DFT results

Experiment gives FePd3 (Pm-3m) an ordered moment of 2.73 μB (ordered AuCu3 type, for Fe) and an ordered moment of 0.51 μB (powder, for Pd, 300 K, neutron diffraction with magnetization). At the revTPSS level, L12 FePd3 (Pm-3m) shows a Fe spin magnetic moment ms of 3.37 μB and a Pd spin magnetic moment ms of 0.36 μB.